Computed values

tin oxide (SnO2) [P3121, No. 152] by revPBE -> theoretical band gap 1.9 eV; vs lab value: SnO2 (P42/mnm): band gap 3.6 eV (n-type)
Hg2Cd2S3Se [P3m1, No. 156], -0.5% biaxial strain parallel to (11-20) by GGA-PBEsol -> theoretical band gap 0.0 eV
MAB phase Mo2AlB2 by GGA-PBE -> theoretical band gap 0.0 eV
AgCl [F-43m] by GW (G₀W₀@PBEsol) -> theoretical band gap 2.6 eV; vs lab value: AgCl (Fm-3m): band gap 3.25 eV
tetragonal HfO2, uniaxial ε_[100] = +1.6%, ε⊥ = 0 by SCAN -> theoretical band gap 5.1 eV; vs lab value: unstrained HfO2 (P21/c): band gap 5.9 eV
GeBi3SbS7 [P3m1, No. 156], -2% biaxial strain parallel to (0001) by HSE06@PBE -> theoretical band gap 1.0 eV
cubic BaZrO3 [Pm-3m, No. 221], starting from the P4mm structure by HSE06@PBE -> theoretical band gap 5.0 eV; vs lab value: band gap 5.33 eV (cubic perovskite)
Hf4C3N [Cmmm], +1.5% uniaxial strain along [100] by GGA-PBE -> theoretical band gap 0.0 eV
CoCuSn2 [P-6m2] by TPSS -> theoretical band gap 0.0 eV
HfZrGe2O8 [Pmm2], at 4 GPa by GLLB-SC -> theoretical band gap 2.8 eV
TiSiC2 [P63mc, No. 186], keeping the ZrSiC2 lattice by WC -> theoretical band gap 1.1 eV
high quartz (SiO2), +2% biaxial strain parallel to (0001) by PW91 -> theoretical band gap 5.5 eV; vs lab value: unstrained SiO2 (quartz, P3121): band gap 9.0 eV (approximate)
indium gallium sulfide (InGaS2) [P-6m2, No. 187] by HSE03 -> theoretical band gap 1.8 eV
scandium lead niobium oxide (ScPb2NbO6) [Amm2, No. 38] by PBE0 -> theoretical band gap 4.5 eV; vs lab value: ScPb2NbO6 (alloy, Pm-3m): band gap 3.2 eV (optical absorption edge)
Mo4S3Se5 [P3m1, No. 156], P3m1 ordering, 25% unlike pairs by HSE06@PBE -> theoretical band gap 0.9 eV
Cu2BiSbS4 [P21/m, No. 11] by PBE0 -> theoretical band gap 2.1 eV